Simulation summary

Formula & Space group & Case & Method & Remark & Result & measured \\
\hline
LaMn$_{2}$O$_{6}$ & No. 162 & - & r2SCAN meta-GGA & - & energy of formation -2.41 eV/atom & - \\
FeZrF$_{6}$ & No. 71 & - & r²SCAN+U & - & energy of formation -3.47 eV/atom & - \\
CmNiSnH2 & P63/mmc & - & r2SCAN meta-GGA & the magnetic order is undecided & largest atomic moment 6.58 μB; magnetisation 0.00 T; size of the spin polarisation at Fermi level 0.0 %; lead of parallel spins over the best other order -1 meV per magnetic atom & - \\
CoFe3O6 & C2 & - & r²SCAN+U & - & volume 10.0 Å³/atom & - \\
NaMn$_{2}$GaO$_{4}$ & No. 7 & - & r2SCAN meta-GGA & - & volume 13.0 Å³/atom & - \\
CaZn(CO$_{3}$)$_{2}$ & No. 122 & - & r2SCAN meta-GGA & - & calculated band gap 4.87 eV & - \\
CsFe$_{2}$PTe & No. 107 & - & r2SCAN meta-GGA & - & energy of formation -0.47 eV/atom & - \\
Ca$_{9}$Sb$_{2}$As$_{4}$O$_{2}$ & No. 87 & - & r2SCAN meta-GGA & - & net moment 0.00 μB/atom & - \\
LiFeO$_{2}$ (lithium iron dioxide) & No. 118 & - & r²SCAN+U & - & net moment 0.00 μB/atom & - \\
Mn$_{4}$Co$_{7}$Si$_{4}$ & No. 215 & - & r2SCAN meta-GGA & - & volume 11.4 Å³/atom & - \\
orthorhombic perovskite strontium hafnium oxide & No. 62 & - & r2SCAN meta-GGA & - & volume 13.7 Å³/atom & - \\
CuNi$_{3}$O$_{4}$ & No. 139 & - & r2SCAN meta-GGA & - & net moment 0.00 μB/atom & - \\
Ni2B & I4/mcm & - & r2SCAN meta-GGA & - & density 8.32 g/cm³; energy above competing phases -20 meV/atom; cohesive energy 5.45 eV/atom; states at Fermi level 0.57 per eV per atom & density 7.9 g/cm³ (CuAl2 type) \\
NiCrO3 & R32 & - & r²SCAN+U & - & largest atomic moment 2.06 μB; magnetisation 0.98 T; size of the spin polarisation at Fermi level 100 %; lead of parallel spins over the best other order 8 meV per magnetic atom & - \\
CuCo$_{2}$O$_{4}$ (copper cobaltite) & No. 141 & - & r2SCAN meta-GGA & - & volume 9.2 Å³/atom & - \\
Bi$_{2}$Mn$_{2}$O$_{3}$Se$_{2}$ & No. 139 & - & r2SCAN meta-GGA & - & largest atomic moment 3.80 μB; magnetisation 0.00 T; size of the spin polarisation at Fermi level 0.0 %; lead of parallel spins over the best other order -226 meV per magnetic atom & - \\
NaFeO$_{2}$ (sodium ferrite) & No. 92 & - & r²SCAN+U & - & net moment 0.00 μB/atom & NaFeO2 (R-3m): saturation moment per atom 1.25 μB (in a saturating field, pulsed-field magnetization to 25 T) \\
Mn$_{4}$NCl$_{5}$ & No. 15 & - & r²SCAN+U & - & largest atomic moment 4.01 μB; magnetisation 0.00 T; lead of parallel spins over the best other order -98 meV per magnetic atom & - \\
Co3Si & P63/mmc & double counting: fixed, kelvin: 600 & PBEsol+DMFT at 600 K with a fixed double counting, paramagnetic & - & paramagnet's gap by DMFT 0.0 eV; mass enhancement by DMFT 1.7; electronic heat capacity coefficient γ by DMFT, per formula unit 22.9 mJ/(mol K²); paramagnet's largest lasting local moment along one axis by DMFT 0.4 μB; largest instantaneous local moment along one axis by DMFT 1.47 μB & Co3Si (phase not stated): band gap 0 eV (metallic, no gap) \\
Ba$_{3}$Pb$_{2}$Fe$_{4}$O$_{11}$ & No. 139 & - & r2SCAN meta-GGA & - & density 6.63 g/cm³; cohesive energy 5.12 eV/atom & - \\
Mn$_{6}$Co$_{4}$Ga$_{2}$Al$_{3}$ & No. 139 & - & r2SCAN meta-GGA & the magnetic order is undecided & net moment 0.27 μB/atom & - \\
LiNbO3-type FeScO$_{3}$ & - & - & r²SCAN+U & - & calculated least direct gap 3.03 eV & - \\
Mn$_{3}$SiH & No. 99 & - & r2SCAN meta-GGA & - & density 6.36 g/cm³; energy above competing phases 8 meV/atom; cohesive energy 3.55 eV/atom; states at Fermi level 0.40 per eV per atom & - \\
Nd2Cr9O10 & P-42m & - & r2SCAN meta-GGA & 4f moments left out; the magnetic order is undecided & largest atomic moment 2.87 μB; magnetisation 0.18 T; lead of parallel spins over the best other order -405 meV per magnetic atom & - \\